| compound | symmetry | system | method | remark | result | observed |
|---|---|---|---|---|---|---|
| Ba2PbWO6 | R-3 | - | HSE06 hybrid DFT | - | theoretical smallest valence-to-conduction band separation at the same k-point 3.09 eV; mass density 7.85 g/cc; E_compound − E_competing phases 68 meV per atom | - |
| monoclinic Ni7V2Ti | C2/m | - | r2SCAN meta-GGA | - | relative excess of N(E) just below EF over N(E) just above -12 %; smaller of the densities of states just below and just above the Fermi level 0.48 per eV per atom | - |
| hexagonal Pt3ScCa6 | P63mc | - | DFT (PBE) | - | mass density 5.14 g/cc; E_compound − E_competing phases 26 meV per atom; cohesive energy per atom 3.95 eV per atom; density of states at the Fermi level 0.53 per eV per atom | - |
| CaTa2O6 | P4/mmm | - | r2SCAN meta-GGA | - | net magnetization 0.00 μB per atom | - |
| tetragonal MnBa8Ge | P4/nmm | - | r2SCAN meta-GGA | - | mass density 3.57 g/cc | - |
| hexagonal Mn5Ge3 | P63/mcm | - | r2SCAN meta-GGA | - | mass density 7.30 g/cc; cohesive energy per atom 3.67 eV per atom; density of states at the Fermi level 0.412 per eV per atom | - |
| tetragonal PbLaCa2 | P4/mmm | - | r2SCAN meta-GGA | - | atomic volume 33.3 Å3/atom | - |
| tetragonal Th2N2Po | I4/mmm | - | r2SCAN+rVV10 | - | theoretical bandgap 1.80 eV | - |
| SiTeS | I212121 | - | r2SCAN meta-GGA | - | atomic volume 28.8 Å3/atom | - |
| orthorhombic Be2B2O5 | Ccc2 | - | evGW0 from r2SCAN | - | minimum direct band gap (evGW0) 10.95 eV | - |
| trigonal PtCo4P | P3m1 | - | r2SCAN meta-GGA | - | maximum local magnetic moment 2.10 Bohr magnetons; saturation magnetic polarisation Js 1.12 T; magnitude of the spin polarization at the Fermi level 40 %; ferromagnetic stabilization energy relative to the lowest competing magnetic order 8 meV per magnetic atom | - |
| tetragonal PbPd2Y2 | P4/mbm | - | DFT (PBEsol) | - | atomic volume 21.8 Å3/atom | volume = 21.95 Å³/atom (diffraction) |
| orthorhombic Zr2Si | Pnma | non-spin-polarized | r2SCAN meta-GGA | - | atomic volume 19.8 Å3/atom | Zr2Si (I4/mcm): volume = 19.39 Å³/atom (diffraction) |
| monoclinic Fe4Li5Na3O12 | C2 | - | r2SCAN+U | - | atomic volume 9.4 Å3/atom | - |
| rhombohedral ordered CeSb0.5As0.5 | R-3m | - | r2SCAN+rVV10 | the magnetic order is undecided | maximum local magnetic moment 0.97 Bohr magnetons; saturation magnetic polarisation Js 0.00 T; magnitude of the spin polarization at the Fermi level 0.0 %; ferromagnetic stabilization energy relative to the lowest competing magnetic order -1 meV per magnetic atom | - |
| AlScO3 perovskite | - | - | DFT (PBE) | - | mass density 4.18 g/cc; E_compound − E_competing phases 29 meV per atom; cohesive energy per atom 6.62 eV per atom | density = 4.28 g/cm³ (perovskite) |